Computed values

formula  space group  system  method  remark  result  expt.
Al2NP  R3m  -  PBEsol0  -  calculated smallest direct gap 0.780 eV  -
MnP₂O₇  P6₃/m, no. 176  (0001)-layered antiferromagnetic order  DFT-LDA  -  largest spin moment on one atom 2.812 μB  -
beta-hafnium nitride iodide  -  -  DFT-LDA  -  hole mass (harmonic mean over directions) 0.528 m_e  -
C15 ZrV₂  Fd3̄m, no. 227  -1.2% isotropic strain within the (001) plane  r2SCAN+rVV10  -  volume 16.3 Å³ per atom  unstrained ZrV2 (Fd-3m): volume = 17.23 Å³/atom (diffraction)
Sr₂RuNbO₆  P4/mmm, no. 123  -  MACE-MPA-0 (machine-learned potential)  -  shear modulus (Hill average) 64.02 GPa; Young's modulus (Hill average) 169.2 GPa; elastic constant C11 239.9 GPa; elastic constant C12 130.4 GPa; elastic constant C13 105.7 GPa; elastic constant C33 258.5 GPa  -
La₈Te  P6̄2m, no. 189  -  DFT (PBEsol)  -  lattice constant a 9.578 Å; lattice constant c 3.829 Å; density 6.762 g/cm³; mean distance to the nearest neighbour 3.376 Å; shortest distance from Te to its first shell of neighbours 3.225 Å; longest distance from Te to its first shell of neighbours 3.829 Å  -
BaSrZr₂O₆  Amm2, no. 38  -  RPBE  -  calculated smallest direct gap 3.494 eV  -
HgMn  P4/mmm, no. 123  constrained to the PtMn lattice  revPBE  -  net magnetic moment 0.00 μB per atom  -
AgIn  Pm, no. 6  -1.6% isotropic strain within the (001) plane  DFT (r2SCAN)  -  calculated band gap 0.00 eV  -
Sc₂GaAlN₄  P3m1, no. 156  -1% isotropic strain within the (0001) plane  DFT (PBEsol)  -  lattice constant a 3.285 Å; lattice constant c 10.59 Å; density 4.072 g/cm³; mean distance to the nearest neighbour 1.970 Å; shortest distance from Ga to its first shell of neighbours 1.968 Å; longest distance from Ga to its first shell of neighbours 1.986 Å  -
InGe  F4̄3m, no. 216  -  DFT (r2SCAN)  -  density of states within about 0.2 eV of the Fermi level 0.662 states/eV per atom; mean Fermi velocity 7.096 10⁵ m/s; elastic constant C11 43.40 GPa; elastic constant C12 47.24 GPa; elastic constant C44 0.50 GPa  -
ordered Ta₀.₅Nb₀.₅N  C2, no. 5  -  PET-OMat-S+D3(BJ) (machine-learned potential)  without LO-TO splitting  highest zone-center phonon frequency 596 cm⁻¹  -
ordered InCl₀.₅I₀.₅  Amm2, no. 38  -  rev-vdW-DF2  -  volume 33.7 Å³ per atom  -
bromargyrite (silver(I) bromide)  -  -  revPBE+D3(BJ)  -  mean electron effective mass 0.21 electron masses  electron mass = 0.29 m_e (polaron)
ZnGeS₃  R3m, no. 160  -  PBE+D3(BJ)  -  volume 18.8 Å³ per atom  -
orthorhombic calcium manganate  -  -  DFT (r2SCAN)  not the ground state  volume 10.4 Å³ per atom  -
ZrS2  P-3m1  -1.5% biaxial strain in the (0001) plane  DFT (PBEsol)  -  mean electronic relative permittivity 11.29  unstrained ZrS2 (CdI2 type, P-3m1): electronic permittivity = 9.23 (in the basal plane, 298 K, infrared reflectance)
InGaNAs  P3m1, no. 156  -  HSE06+D3(BJ)  doubtful: the step to a band edge, which was taken from another method's bands, may not hold here  calculated band gap 0.00 eV  -
K2PbTiO4  I-4m2  -  MACE-MPA-0 (machine-learned potential)  -  volume 16.1 Å³ per atom  -
TiNbC₂  P4/mmm, no. 123  -  DFT (PBE)  without LO-TO splitting  highest zone-center phonon frequency 594 cm⁻¹  -
Sn₂Pb₃Ge₅  R3m, no. 160  -  DFT (r2SCAN)  doubtful: it includes the strain energy of another functional's geometry  formation energy 0.16 eV per atom  -
AlYLu₂O₆  R32, no. 155  -  DFT-LDA  doubtful: it includes the strain energy of another functional's geometry  formation energy -3.48 eV per atom  -
Ga6TeSe2S3  -  sheet, +1.6% uniaxial strain along a shortest lattice vector, other dimensions held  DFT (PBEsol)  -  energy relative to the unstrained cell 1.538 meV/atom; uniaxial stress, positive in tension 1.123 N/m  -
Al₃PAs₂  P6₃mc, no. 186  -  GFN1-xTB (tight binding)  -  volume 21.5 Å³ per atom  -